Computed values

Calculations on INiO3Sr2 (space group P4/nmm) with DFT (PBEsol) yield a transverse speed of sound in a polycrystal of 2.018 km/s and an elastic Debye temperature of 256.8 K.
Calculations on BaCdSr2Te4 (space group P2/m) with DFT (PBEsol) yield a transverse speed of sound in a polycrystal of 1.670 km/s and an elastic Debye temperature of 169.0 K.
With EAM (force field), we obtain for CuNi2Ti5 (space group P4_2/mmc) a transverse speed of sound in a polycrystal of 2.383 km/s and an elastic Debye temperature of 322.3 K.
Calculations on RhIn2 (space group Fmmm) with DFT (PBEsol) (remark: doubtful: it relaxed to a cell whose proportions differ from the given one's by over 8%) yield a transverse speed of sound in a polycrystal of 2.182 km/s and an elastic Debye temperature of 264.8 K.
Calculations on NbPt6Zn (space group Amm2) with PET-OMat-S (machine-learned potential) yield a transverse speed of sound in a polycrystal of 2.198 km/s and an elastic Debye temperature of 293.5 K.
Calculations on AlAs2In4P3 (space group I-4m2) with r2SCAN meta-GGA yield a transverse speed of sound in a polycrystal of 2.735 km/s and an elastic Debye temperature of 307.6 K.
With DFT (PBEsol), we obtain for Ba3O4Pb (space group Cmmm) a transverse speed of sound in a polycrystal of 2.306 km/s and an elastic Debye temperature of 283.5 K.
Calculations on InS3SbSe (space group P1) with DFT (PBEsol) (remark: doubtful: it relaxed to a cell whose proportions differ from the given one's by over 8%) yield a transverse speed of sound in a polycrystal of 1.370 km/s and an elastic Debye temperature of 150.0 K.
Calculations on Al4CoPt2 (space group P4/mmm) with DFT (PBEsol) yield a transverse speed of sound in a polycrystal of 2.599 km/s and an elastic Debye temperature of 354.6 K.
Calculations on Ga2NP (space group Pmc2_1) with HSE06 hybrid DFT yield a transverse speed of sound in a polycrystal of 3.878 km/s and an elastic Debye temperature of 515.2 K.
With r2SCAN meta-GGA, we obtain for CuY (space group Cmcm) a transverse speed of sound in a polycrystal of 1.621 km/s and an elastic Debye temperature of 196.3 K. Experimentally, CuY (Pnma) has a Debye temperature of 260 K (calorimetric, calorimetry 2-80 K).
Calculations on CCoIr2Mg (space group P4/mmm) with DFT (PBEsol) yield a transverse speed of sound in a polycrystal of 3.085 km/s and an elastic Debye temperature of 443.3 K.
With r2SCAN meta-GGA, we obtain for Al3As4B (space group Cm) a transverse speed of sound in a polycrystal of 3.678 km/s and an elastic Debye temperature of 443.7 K.
With HSE12+SOC, we obtain for Be2CsI5 (space group C2) a transverse speed of sound in a polycrystal of 1.128 km/s and an elastic Debye temperature of 108.9 K.
Calculations on Co2CuVZr2 (space group P1) with PET-OMat-S (machine-learned potential) yield a transverse speed of sound in a polycrystal of 2.825 km/s and an elastic Debye temperature of 384.1 K.
Calculations on ordered Sn0.5Ge0.5 (space group Pmma) with DFT-LDA yield a transverse speed of sound in a polycrystal of 2.300 km/s and an elastic Debye temperature of 249.8 K.